| crystal | symmetry | system | theory | remark | volume [Å³ per atom] | experiment |
|---|---|---|---|---|---|---|
| AsSeTeY | R3m, rhombohedral | - | DFT-LDA | - | 26 | - |
| CaO2Sr | P-6m2, hexagonal | - | rigid-ion Morse (force field) | - | 15 | - |
| Pb2SeTe | R-3m, rhombohedral | - | DFT (PBEsol) | - | 31 | - |
| S3TeTi2 | P3m1, trigonal | - | rev-vdW-DF2 | - | 21 | - |
| Al5As2N3 | I-4m2, tetragonal | - | DFT (PBEsol) | - | 14 | - |
| 2H-tungsten diselenide | - | +1.6% isotropic strain within the (0001) plane | GFN1-xTB (tight binding) | - | 19 | unstrained WSe2 (P63/mmc): volume 20.26 Å³/atom (diffraction) |
| VO2 (vanadium dioxide) | Pnma, orthorhombic | - | MACE-MPA-0 (machine-learned potential) | doubtful: it relaxed to a cell whose proportions differ from the given one's by over 8% | 17 | VO2 (P21/c): volume 9.84 Å³/atom (diffraction) |
| CoMnNiPd | Pmmm, orthorhombic | -2% isotropic strain within the (100) plane | PET-OMat-S (machine-learned potential) | - | 12 | - |
| Fe2MnNi9 | P-3m1, trigonal | -1.5% isotropic strain within the (0001) plane | SevenNet-l3i5 (machine-learned potential) | - | 11 | - |
| AlAs2B3N2 | R3m, rhombohedral | - | DFT (PBEsol) | - | 11 | - |
| GeNiPdSi | Pm, monoclinic | - | DFT (PBEsol) | - | 14 | - |
| SeF4 (selenium tetrafluoride) | P212121, orthorhombic | - | PBE+D3(BJ) | - | 16 | - |
| Sc2Al | P63/mmc | - | AM05 | - | 21 | - |
| Mg2O6SiSn | R3, rhombohedral | +1.5% isotropic strain within the (0001) plane | DFT (r2SCAN) | - | 10 | - |
| monoclinic InGaO3 | C2/m | -0.5% uniaxial strain along [010] | DFT (PBEsol) | - | 12 | unstrained InGaO3 (P63/mmc): volume 11.42 Å³/atom (diffraction) |
| NbO5Ta | Cm, monoclinic | -2.25% isotropic strain within the (001) plane | PET-MAD-S 1.6 (machine-learned potential) | - | 17 | - |
| Pd (palladium) | R-3m, rhombohedral | - | GFN1-xTB (tight binding) | - | 16 | Pd (Fm-3m): volume 14.71 Å³/atom (diffraction) |
| SrSc2TiO6 | R32 | - | LAK | - | 13 | - |
| AsSbSiZn | R3m, rhombohedral | +0.5% isotropic strain within the (0001) plane | DFT (PBE) | - | 26 | - |
| Al3Ba3Ge2Si | R32, rhombohedral | - | DFT (PBE) | - | 29 | - |
| Li4O12Ti3V2 | P-3, trigonal | - | PBE+U | - | 10 | - |
| CdS3SeZn3 | Pm, monoclinic | - | PET-MAD-S 1.6 (machine-learned potential) | - | 22 | - |
| CoInPdZn | F-43m, cubic | P = 4 GPa | DFT (PBEsol) | - | 14 | - |
| NiPd2PtSi4 | Pm, monoclinic | +1% isotropic strain within the (010) plane | SevenNet-0 (machine-learned potential) | - | 14 | - |
| CdPb3SSe3 | R3m, rhombohedral | -1% isotropic strain within the (0001) plane | PET-OMAD-S (machine-learned potential) | - | 26 | - |
| Al5Mo | P6322, hexagonal | under uniaxial strain of +2% in the [0001] direction | PET-OMat-S (machine-learned potential) | - | 16 | unstrained Al5Mo (P6322): volume 15.43 Å³/atom (diffraction) |
| Ag3Au7Bi3Sn2 | P3m1, trigonal | P = 3 GPa | DFT (PBE) | - | 23 | - |
| BaF4Sr | Pmn21, orthorhombic | - | DFT (PBE) | - | 17 | - |
| WMoN2 | P-6m2 | +1.2% biaxial strain in the (0001) plane | DFT (PBEsol) | - | 10 | - |
| zinc-blende gallium phosphide | - | -1.2% isotropic strain within the (001) plane | RPBE+D3 | - | 21 | unstrained GaP (F-43m): volume 20.24 Å³/atom (diffraction) |
| HfIn2Si2Ta | P-3m1, trigonal | - | DFT (PBE) | - | 19 | - |
| CN2Nb2Ti | I4mm, tetragonal | - | DFT (PBE) | - | 11 | - |